DFT results

Within DFT (PBE), ordered GaP₀.₅Sb₀.₅ (#160) is found to have a mean density of states in a window of roughly ±0.4 eV centred on EF of 0.068 states/eV per atom.
ZrHf4N5 (I4/m) was studied in optB88-vdW (remark: doubtful), where its mean density of states in a window of roughly ±0.2 eV centred on EF equals 0.310 states/eV per atom.
Within DFT-LDA, rock-salt AgCl (+0.8% uniaxial strain along [001]) is found to have a calculated energy gap of 0.58 eV. As measured, unstrained AgCl (Fm-3m) has a band gap of 3.2 eV (298 K).
Within r2SCAN+D3(BJ), TiMo3S8 (P-6m2) (-1% biaxial strain in the (0001) plane) is found to have a V/N of 17.8 Å3/atom.
ScInAl₄N₆ (#8) (-1.5% biaxial strain in the (001) plane) was studied in CHGNet 0.3.0+D3(BJ) (machine-learned potential), where its V/N equals 11.5 Å3/atom.
Within HSE06@PBE, Ca₆SnO₈ (#225) is found to have a calculated minimum direct energy gap of 4.976 eV.
Within DFT (PBE), Cd₂MnZnTe₄ (#8) is found to have a reciprocal of the direction-averaged inverse hole effective mass of 0.174 m₀ and a largest local magnetic moment (spin contribution) of 4.111 Bohr magnetons.
Within PET-OMAD-S (machine-learned potential), ZrN (#194) (-3% biaxial strain in the (0001) plane) (remark: without LO-TO splitting) is found to have a maximum zone-center phonon frequency (no LO-TO splitting) of 630 1/cm.
Within GW (G₀W₀@PBE), ScCu2GaO4 (P-3m1) (+1.6% uniaxial strain along [0001], other dimensions held) is found to have a calculated energy gap of 2.07 eV.
Sr3MgPtO6 (R-3c) (-1.6% uniaxial strain along [1-100]) was studied in DFT-LDA, where its unit-cell parameter a equals 9.377 Å, its c equals 11.05 Å, its density equals 6.777 g/cm3, its mean nearest-neighbour distance equals 2.131 Å, its shortest Mg nearest-neighbour distance equals 2.130 Å and its maximum first-shell bond length around magnesium equals 2.141 Å. In the lab, unstrained Sr3MgPtO6 (R-3c) shows a = 9.643, c = 11.111 Å (293 K, diffraction).
Within r2SCAN+D3(BJ)-ATM, Zn4Se3Te (P3m1) is found to have a V/N of 23.9 Å3/atom.
Within SevenNet-0+D3(BJ) (machine-learned potential), ScInGa₂O₆ (#146) is found to have a C44 of 66.60 GPa, a νH of 0.337, a longitudinal acoustic velocity (polycrystalline average) of 6.837 km/s, an isotropic aggregate VS of 3.393 km/s and a θD from elastic constants of 508.5 K.
GaAlNSb (#156) was studied in DFT (PBE), where its V/N equals 18.1 Å3/atom.
Ta₂NbP₃ (#190) was studied in PET-OMat-S (machine-learned potential), where its G_VRH equals 37.81 GPa, its E_VRH equals 105.0 GPa, its C11 equals 182.1 GPa, its C12 equals 153.6 GPa, its C13 equals 117.0 GPa and its C33 equals 276.0 GPa.
TaNbMo₂Al₁₂ (#47) (+3% biaxial strain in the (001) plane) was studied in DFT (r2SCAN), where its mean density of states in a window of roughly ±0.4 eV centred on EF equals 0.374 states/eV per atom and its average in-plane stress (σxx + σyy)/2 (tensile > 0) equals 8.602 GPa.
Sc₄CuAgAl₂ (#123) was studied in MACE-MPA-0 (machine-learned potential), where its G_VRH equals 44.11 GPa, its E_VRH equals 109.6 GPa, its C11 equals 148.8 GPa, its C12 equals 6.81 GPa, its C13 equals 56.51 GPa and its C33 equals 100.9 GPa.
CoCuSn (#194) was studied in MACE-MPA-0 (machine-learned potential), where its bulk modulus equals 124 GPa.
ScInN2 (Pmmm) was studied in PET-MAD-S 1.6 (machine-learned potential), where its G_VRH equals 123.3 GPa, its E_VRH equals 306.7 GPa, its maximum phonon frequency at Γ (simulation cell) equals 626.3 1/cm, its ΔE relative to the Pmm2 configuration equals -11.28 meV/atom, its νH equals 0.243 and its longitudinal acoustic velocity (polycrystalline average) equals 7.455 km/s.
Within PBE+U, PbNi₃Sn₄O₁₂ (#204) is found to have a calculated Eg sampled on the k-grid (possibly larger than the full-zone gap, set to 0 when less than 0.1 eV) of 1.68 eV.
Ga2TeSe (R3m) was studied in PBE+D3(BJ), where its V/N equals 27.2 Å3/atom.
NaCd3 (Pm-3m) was studied in DFT (PBEsol) (remark: without LO-TO splitting), where its maximum zone-center phonon frequency (no LO-TO splitting) equals 191 1/cm.
HfTaNbC₃ (#164) (P-3m1 order with 33% unlike pairs) was studied in PET-OMat-S (machine-learned potential), where its V/N equals 11.7 Å3/atom.
Hf₃Ni₂Si₃ (#63) (+3.6% biaxial strain in the (100) plane, other dimensions held) was studied in DFT (PBEsol), where its calculated energy gap equals 0.00 eV.
ordered PbSe₀.₅Te₀.₅ (#166) (on the lattice of Hg2SeTe) was studied in DFT (PBE) (remark: doubtful), where its mean density of states in a window of roughly ±0.2 eV centred on EF equals 0.010 states/eV per atom.
Within GFN1-xTB (tight binding), ordered Sn₀.₅Ge₀.₅ (#186) is found to have a V/N of 28.3 Å3/atom.
Within DFT (PBEsol), ordered AlP₀.₂₅As₀.₇₅ (#38) is found to have a maximum first-shell bond length around aluminum of 2.465 Å.
CdB₂CGe (#31) was studied in DFT (PBEsol), where its unit-cell parameter a equals 2.827 Å, its length of lattice vector b equals 10.48 Å, its c equals 4.615 Å, its density equals 5.309 g/cm3 and its mean nearest-neighbour distance equals 1.933 Å.
LaYO₃ (#156) (-1% biaxial strain in the (10-10) plane) was studied in SevenNet-l3i5+D3(BJ) (machine-learned potential), where its lowest optical-branch frequency at the BZ center (negative for an imaginary mode) equals 114.0 1/cm.
Ba₂CaTi₃O₉ (#164) was studied in hybrid DFT (HSE06), where its calculated energy gap equals 3.26 eV.
Within DFT (PBEsol), a sheet of HfZrSe2Te2 is found to have a unit-cell parameter a of 3.799 Å, a length of lattice vector b of 6.593 Å, a mean nearest-neighbour distance of 2.720 Å, a vertical height h between the lowest and highest atoms of 3.370 Å, a shortest Te nearest-neighbour distance of 2.880 Å and a maximum first-shell bond length around tellurium of 2.898 Å.
Ag₂MgZnH₆ (#225) was studied in DFT (PBE), where its mean density of states in a window of roughly ±0.2 eV centred on EF equals 0.042 states/eV per atom.
Ga3Al3N5P (P3m1) was studied in PET-MAD-S 1.6 (machine-learned potential), where its C44 equals 75.63 GPa, its νH equals 0.280, its calculated Vickers hardness (empirical relation) equals 12.80 GPa, its longitudinal acoustic velocity (polycrystalline average) equals 7.898 km/s, its isotropic aggregate VS equals 4.364 km/s and its θD from elastic constants equals 629.6 K.